Simulation summary

Formula & Space group & System & Method & Remark & Result & measured \\
\hline
zinc-blende CdS & F-43m & Si substituting for Cd, 1 in 16 & PBEsol & - & substitutional energy 2.21 eV & - \\
tetragonal CS$_3$Y$_4$(100) surface & I4/mmm, tetragonal & 13.4 Å slab & LDA & - & electron work function 2.86 eV & - \\
monoclinic NbNiO$_4$(001) surface & C2/m, monoclinic & 12.2 Å slab & PBEsol & doubtful & electron work function 6.14 eV & - \\
orthorhombic Ba$_4$Br$_5$P & Immm, orthorhombic & - & HSE06 & - & formation energy -2.19 eV/atom & - \\
cubic BaGe$_2$ & P4$_3$32, cubic & - & r²SCAN & - & volume per atom 27.8 Å³/atom & BaGe2 (I41/amd): volume 27.76 Å³/atom (diffraction) \\
rhombohedral O$_3$SnZr & R$\bar{3}$, rhombohedral & neutral Sn vacancy, 40-atom simulation cell & optB86b-vdW & - & theoretical largest spacing between adjacent energy levels near the Fermi level 2.286 eV; theoretical energy of the lowest unoccupied state relative to the highest occupied state 0.055 eV & - \\
tetragonal Al$_2$CuSc$_3$ & P4/mmm, tetragonal & - & PBEsol & - & electronic DOS in a window of about ±0.2 eV centered on the Fermi energy 0.692 states/eV per atom & - \\
cubic IrLiSiTi & F$\bar{4}$3m, cubic & neutral Si vacancy, 64-atom simulation cell & optB88-vdW & - & total magnetic moment per cell 1.946 μ_B; maximum local spin moment 0.127 μ_B & - \\
tetragonal Ir$_5$Sc$_4$Ti(110) surface & P4/mmm, tetragonal & 6.5 Å slab & r2SCAN+SOC & - & electron work function 4.28 eV & - \\
monoclinic Be$_2$HgS$_4$Zn & Pm, monoclinic & - & r²SCAN & - & volume per atom 18.1 Å³/atom & - \\
monoclinic CdHg$_2$S$_3$(010) surface & Cc, monoclinic & 6.2 Å slab & HSE06 & - & EA 4.18 eV & - \\
Sc4Ag2CuAl & R-3m & (11-20) surface, 4.7 Å film & r²SCAN & - & electron work function 3.69 eV & - \\
SrAg6F8 & R-3 & S substituting for F (7-fold site), 1 in 16 & HSE12s & doubtful: the run may have ended in a false, metastable or unconverged electronic or spin state & theoretical largest spacing between adjacent energy levels near the Fermi level 1.717 eV; theoretical energy of the lowest unoccupied state relative to the highest occupied state 0.000 eV; maximum local spin moment 0.276 μ_B & - \\
monoclinic AlInN$_3$Sc(010) surface & C2/c, monoclinic & 14.0 Å slab & HISS & - & EA 4.26 eV & - \\
trigonal Ga$_2$LaPd$_2$Sc(10$\bar{1}$0) surface & P$\bar{3}$m1, trigonal & 15.4 Å slab & HSE06 & - & electronic DOS in a window of about ±0.2 eV centered on the Fermi energy 0.555 states/eV per atom & - \\
CaCuO2 & Cmcm & P substituting for O (3-fold site), 1 in 16 & r²SCAN & - & cell parameter a 3.376 Å; unit-cell edge length b 15.86 Å; lattice parameter c 3.846 Å; ⟨d$_{NN}$⟩ (dopant site, 3-fold coordination) 2.153 Å; volumetric strain based on volume per atom 2.927 % & - \\